The (100) surface of BaLaAu4 (I-4m2) (8.4 Å film) was studied in PBEsol, where its electronic DOS in a window of about ±0.2 eV centered on the Fermi energy equals 0.548 states/eV per atom.

Sn₂Au₂Ba(100) surface (#129) (4.8 Å thick film) was studied in PBEsol (remark: doubtful), where its electronic DOS in a window of about ±0.2 eV centered on the Fermi energy equals 0.514 states/eV per atom.

The neutral iridium vacancy in AuIr₂Te₄ (#227) (supercell of 56 atoms) was studied in r2SCAN, where its mean radial shift ⟨Δr⟩ of the defect's first neighbours (negative if inward) equals -0.026 Å and its largest displacement magnitude among host-lattice atoms equals 0.118 Å.

A neutral Se vacancy (site 3 of 4) in CuIn5Se8 (C2) (28-atom cell) was studied in HSE06, where its calculated widest gap in the density of states around E_F equals 1.429 eV and its calculated HOMO-LUMO energy gap ΔE_HL equals 1.429 eV. Measurements on undoped CuIn5Se8 (phase not stated) find an optical gap of 1.32 eV (ordered vacancy compound).

Within N12, a (100)-oriented film of GaInPd₂Ca (thickness ≈ 9 Å, indices referred to the ordered cell, Sn substituted for the outermost Ga) is found to have a workfunction of 3.65 eV.

Within PBEsol, hexagonal perovskite RbCoCl3 (P63/mmc) is found to have an electronic DOS in a window of about ±0.2 eV centered on the Fermi energy of 0.861 states/eV per atom, a near-E_F spin polarization of -94.96 % and a largest atomic spin magnetic moment of 2.456 μ_B. Experiment gives it an ordered moment of 3.19 μB (for Co, give or take 0.14, the moment's component along c, at 1.5 K, by neutron diffraction, on a powder).

A gallium-for-indium substitution in InLa₂Ge₂ (#127) (substitution level 1/6) was studied in r²SCAN+SOC (remark: doubtful: it includes the strain energy of another functional's geometry), where its substitutional energy equals 0.32 eV.

Within PBEsol, a neutral interstitial argon atom in GaZnMg (#12) (supercell of 24 atoms) is found to have an electronic DOS in a window of about ±0.4 eV centered on the Fermi energy of 0.320 states/eV per atom.